According to mBEEF, In2GaP3 [I-4m2] (-2.25% biaxial strain in the (001) plane, other dimensions held) has a calculated lowest direct bandgap of 1.548 eV.
At the LDA level, ordered In0.5Ga0.5S0.5Te0.25Se0.25 [Pm, #6] shows a mean atomic volume of 23.7 Å³/atom.
At the LDA level, Hf3GeO8 [C2/m, #12] (on the lattice of Ti3GeO8) (remark: doubtful: the cells may differ in a second way, such as a distortion that only some of them made, so their differences needn't come from the stated change) shows a calculated lowest direct bandgap of 3.271 eV.
At the LAK level, PdSn [P63/mmc, #194] shows an enthalpy of formation of -0.32 eV atom⁻¹.
According to LDA, Ti3Fe [Immm, #71] has a mean density of states in a window of roughly ±0.2 eV centred on EF of 1.127 states/eV per atom and a ⟨vF⟩ of 2.296 10⁵ m/s.
At the MACE-MPA-0 (machine-learned potential) level, Cs2AgBiCl6 double perovskite [Fm-3m, #225] (-2.4% biaxial strain in the (001) plane, other dimensions held) shows a strain-induced change in total energy of 6.871 meV per atom and an average in-plane stress (σxx + σyy)/2 (tensile > 0) of -1.497 GPa.
According to LDA, CoSn2 [I4/mcm, #140] (+2.4% uniaxial strain along [100]) has a lowest ω_opt(Γ) (< 0 if imaginary) of 103.4 cm^-1.
At the PET-OMAD-S (machine-learned potential) level, ordered TiTa2.5Nb0.5 [I4/mmm, #139] shows a lowest ω_opt(Γ) (< 0 if imaginary) of 47.49 cm^-1.
At the r2SCAN+D4 level, Li2TlGaTe4 [I-4] shows an orientationally averaged electronic relative permittivity εr,∞ of 7.736 and a polarization-averaged long-wavelength refractive index of 2.781.
At the HSE06 level, LaTaO4 [P2/c, #13] shows a calculated lowest direct bandgap of 5.827 eV.
According to HSE06, AgAlB4 [Immm, #71] has a mean density of states in a window of roughly ±0.2 eV centred on EF of 0.143 states/eV per atom.
According to QSGW, LiBeP [F-43m, #216] has a calculated band-gap energy of 2.25 eV.
At the BEEF-vdW level, rhombohedral Bi [R-3m, #166] (+1.5% uniaxial strain along [1-100]) shows a mean density of states in a window of roughly ±0.2 eV centred on EF of 0.111 states/eV per atom, a strain-induced change in total energy of 0.999 meV per atom and a σ_uniaxial (tensile > 0) of 0.577 GPa.
At the PBEsol level, NaLiRaSnSe4 [I-4, #82] (+3.6% uniaxial strain along [001], other dimensions held) shows a lowest ω_opt(Γ) (< 0 if imaginary) of 53.19 cm^-1, an orientationally averaged electronic relative permittivity εr,∞ of 5.701, a polarization-averaged long-wavelength refractive index of 2.388 and a birefringence Δn (ne − no) of -0.010.
According to PBEsol, Na3LiO2 [P-4m2] has a lowest ω_opt(Γ) (< 0 if imaginary) of -61.83 cm^-1, an orientationally averaged electronic relative permittivity εr,∞ of 3.141, a polarization-averaged long-wavelength refractive index of 1.772 and a birefringence Δn (ne − no) of 0.001.
According to r2SCAN, Sc3Pt2Ga [Immm, #71] has a mean atomic volume of 18.7 Å³/atom.
According to PET-OMat-S (machine-learned potential), Ta6CN5 [R32] has a mean atomic volume of 11.0 Å³/atom.
According to HSE06, SrLaYAg [P4mm] has a mean density of states in a window of roughly ±0.2 eV centred on EF of 0.954 states/eV per atom and a ⟨vF⟩ of 2.803 10⁵ m/s.
According to PET-OMat-S (machine-learned potential), ordered Rb0.75K0.25H [Cmmm, #65] has an enthalpy of formation of -0.18 eV atom⁻¹.
At the PBEsol level, Ga5P2As2Sb [I-4m2] (remark: without LO-TO splitting) shows a top zone-centre optical mode of 345 cm^-1.
According to PBEsol, CsAlSi [P-6m2, #187] (remark: doubtful: the gap is so narrow that the bands may be crossed or inverted) has a calculated lowest direct bandgap of 0.625 eV.
According to PBEsol, Ru2Si [Fm-3m, #225] (at 12 GPa) has a calculated band-gap energy of 0.00 eV.
According to PBEsol, NiSi2 [Fm-3m] (+1% biaxial strain in the (001) plane) has a mean density of states in a window of roughly ±0.2 eV centred on EF of 0.298 states/eV per atom, a ⟨vF⟩ of 6.564 10⁵ m/s, a direction-averaged ωp of 5.506 eV, a Drude plasma frequency for light polarized in the basal plane of 5.599 eV, an intraband plasma frequency ωp (E ∥ c) of 5.317 eV and a bulk resistivity × MFP, directional mean of 12.92 10⁻¹⁶ Ω m². When unstrained NiSi2 (Fm-3m) is measured, the plasma energy is 4.6 eV (Drude fit to optical constants). When unstrained NiSi2 (Fm-3m) is measured, the plasma energy is 4.6 eV.
According to PBEsol+DMFT, marcasite FeTe2 has a largest screened d-shell local moment in the paramagnetic phase of 0.093 μB and a largest instantaneous d-shell magnetic moment of 1.573 μB.
According to LDA, TiSn2S2Se4 [C2/m, #12] has a mean density of states in a window of roughly ±0.4 eV centred on EF of 0.273 states/eV per atom.
According to LDA, ordered Mg0.5Zn0.5O [Cmmm, #65] (at 3 GPa) has a mean atomic volume of 11.8 Å³/atom.
At the SCAN level, ordered Hf0.5Zr0.5Se1.5Te0.5 [P3m1, #156] (-1.5% uniaxial strain along [1-100]) shows a mean density of states in a window of roughly ±0.2 eV centred on EF of 0.165 states/eV per atom.
According to vdW-DF-C09, Ti3TaMoAl [I4/mmm, #139] has a mean density of states in a window of roughly ±0.4 eV centred on EF of 1.246 states/eV per atom.
At the WC level, CaNiSn3 [I4mm, #107] shows a mean density of states in a window of roughly ±0.2 eV centred on EF of 0.330 states/eV per atom.
At the PET-MAD-S 1.6 (machine-learned potential) level, thortveitite-type Lu2Si2O7 shows an isotropic average of the lattice thermal conductivity tensor at 300 K of 8.309 W/(m K) and a mean κ_lat of the monoisotopic crystal at T = 300 K of 8.317 W/(m K). When it is measured, the thermal conductivity is 8.7 W/(m K) (polycrystal, 295 K, steady-state thermoreflectance).
According to PET-OMat-S (machine-learned potential), Ru2AgGa4 [I4/mmm, #139] has a lowest ω_opt(Γ) (< 0 if imaginary) of 52.20 cm^-1.
At the HSE06 level, Ti2NbCu [Fm-3m, #225] shows a lowest ω_opt(Γ) (< 0 if imaginary) of 180.6 cm^-1.